Q: What does LDA give for Al₅GaSb₆ (space group C222)?
A: The volume is 28.3 Å³ per atom.

Task: estimate the PBEsol result for SiGe (space group I2₁3).
Answer: volume 19.3 Å³ per atom

Q: What does vdW-DF3-opt2 give for V3Cr (space group Fm-3m)?
A: The volume is 12.6 Å³ per atom.

Q: What does rVV10 give for FeSi₂ (space group P4/mmm)?
A: The volume is 12.7 Å³ per atom.
Measurements on it find a volume of 12.88 Å³/atom (diffraction).

Task: estimate the HSE06 result for ScGd₃S (space group Pm3̄m).
Answer: volume 30.6 Å³ per atom

Q: What does r²SCAN+SOC give for Pb₂Hg₂MgS₅ (space group Imm2)?
A: The volume is 28.5 Å³ per atom.

Q: What does PBEsol give for BiAuO₂ (space group C2/m)?
A: The volume is 17.7 Å³ per atom.

Task: estimate the r²SCAN result for zircon VLuO₄ (+1.2% uniaxial strain along [001]).
Answer: volume 12.8 Å³ per atom
In experiments on unstrained VLuO4 (I41/amd), the volume is 12.80 Å³/atom (298 K, diffraction).